compound; space group; case; functional; remark; result; experiment
Na₆ZnSe₂S₂; Cmc2₁, #36; -; PET-OMat-S (machine-learned potential); -; "isotropic aggregate V_S 2.098 km/s; elastic Debye temperature θ_D 244.1 K"; -
Ca₄P₂O(100) surface; I4/mmm, #139; 11.1 Å thick film; PBE+D4; -; valence band maximum below the vacuum level 2.88 eV; -
CsRbIn2Te4; C2; P substituting for Te (site 2 of 2), 1 in 16; MACE-MPA-0 (machine-learned potential); -; substitution energy 1.37 eV; -
In₃GaN₄(112̄0) surface; R3m, #160; 8.6 Å thick film; HSE06 hybrid DFT; -; calculated VBM–CBM gap 1.34 eV; -
MgZnGa4O8; F-43m; -; GGA-PBE; -; average electron effective mass 0.25 m_e; -
ZrGa₃; I4/mmm, #139; -; SevenNet-l3i5 (machine-learned potential); -; cell volume per atom 17.7 Å3/atom; volume = 17.21 Å³/atom (diffraction)
SnSi3; R-3m; -; WC; -; electronic density of states near the Fermi level (within about 0.4 eV) 0.095 states/eV per atom; -
CoPd; R-3m; (10-10) surface, 3.9 Å film; GGA-PBE; -; "electronic density of states near the Fermi level (within about 0.2 eV) 1.314 states/eV per atom; spin polarization near E_F -76.55 %; maximum spin magnetic moment on a single atom 2.073 Bohr magnetons"; -
CoNiB; Fmmm; (110) surface, 3.6 Å film; GGA-PBEsol; -; calculated VBM–CBM gap 0.00 eV; -
zinc-blende SiSn(110) surface; -; H-capped slab of thickness 6.4 Å; DFT-LDA; -; conduction band minimum below the vacuum level 3.21 eV; -
Hf₂N₂O(100) surface; C2/m, #12; 17.8 Å thick film; PBE0+D3(BJ); -; calculated VBM–CBM gap 3.79 eV; -
rock-salt HfN; Fm-3m; (110) surface, 4.8 Å film; DFT-LDA; doubtful: it includes the strain energy of another functional's geometry; surface energy 3.51 J/m2; -